First-principles data

We ran DFT-PBEsol on Mg3NF3 [Pm-3m] and found that its lattice constant a is 4.210 Å, its density is 3.202 g/cm³, its mean distance to the nearest neighbour is 2.105 Å, its shortest distance from Mg to its first shell of neighbours is 2.105 Å and its longest distance from Mg to its first shell of neighbours is 2.105 Å. As measured, it has a = 4.216 Å (cubic, powder X-ray diffraction) and a density of 3.18 g/cm³ (cubic, X-ray density, powder X-ray diffraction).
When zinc-blende AlAs [F-43m] is calculated with PET-OMAD-S (machine-learned potential), the volume is 22.9 Å³ per atom. As measured, it has a volume of 22.67 Å³/atom (diffraction).